| Crystal | Space group | Case | experimental value | Theory | Remark | Result |
|---|---|---|---|---|---|---|
| B1 cadmium(II) selenide | - | +2.4% axial strain in the [111] direction | - | PW91 | doubtful | density of states within about 0.2 eV of the Fermi level 0.191 states/eV per atom |
| AuNaH2O2 | #6 | under an applied pressure of 12 GPa | - | GGA-PBEsol | doubtful: the cell's symmetry or starting geometry may have kept it from a lower structure | lattice constant a 3.037 Å; lattice constant b 3.533 Å; lattice constant c 5.290 Å; density 7.680 g/cm³; mean distance to the nearest neighbour 1.385 Å; shortest distance from O to its first shell of neighbours 0.985 Å |
| δ-tungsten mononitride | - | -0.8% axial strain in the [1-100] direction | - | GGA-PBE | - | lowest optical phonon at the zone centre (negative if imaginary) 454.4 cm⁻¹ |
| HfZr2CN2 | I4mm | - | - | GGA-PBE | - | formation energy -1.53 eV per atom |
| In4PAs3 | #156 | - | - | GGA-PBE | without LO-TO splitting | highest zone-center phonon 297 cm⁻¹ |
| Ga3P2N | - | free-standing 2D crystal | - | HSE06@PBE | - | theoretical band gap 2.17 eV |
| double perovskite strontium magnesium tungstate | #87 | - | - | mBJ | doubtful | hole mass (harmonic mean over directions) 2.224 m_e |
| MgZrO3 (magnesium zirconium trioxide) | #99 | - | - | DFT-LDA | doubtful: it relaxed to a cell whose proportions differ from the given one's by over 8% | electron effective mass 0.42 electron masses |
| PbCdS2 | Cm | - | - | r²SCAN+rVV10 | - | volume 23.7 Å³ per atom |
| NaCl-type lanthanum mononitride | - | +1.2% axial strain in the [001] direction | unstrained LaN (Fm-3m): volume = 18.50 Å³/atom (diffraction) | r²SCAN+rVV10 | - | volume 18.6 Å³ per atom |
| wurtzite gallium monoarsenide | - | +3.6% axial strain in the [11-20] direction | unstrained GaAs (F-43m): volume = 22.59 Å³/atom (diffraction) | GFN1-xTB (tight binding) | - | volume 24.5 Å³ per atom |
| Ga5As4Sb | #160 | +1.2% axial strain in the [0001] direction | - | GGA-PBEsol | - | volume 24.0 Å³ per atom |
| LiRb4F5 | #166 | - | - | WC | - | volume 19.3 Å³ per atom |
| Al2Ga3N5 | #160 | - | - | r²SCAN+D4 | - | volume 10.9 Å³ per atom |
| TiSiC2 | #156 | -0.8% axial strain in the [1-100] direction | - | GGA-PBE | - | volume 11.8 Å³ per atom |
| ZnO (zinc monoxide) | #123 | (001) biaxial strain, ε = -1.2% | unstrained ZnO (P63mc): volume = 11.90 Å³/atom (298 K, diffraction) | DFT-LDA | - | volume 12.8 Å³ per atom |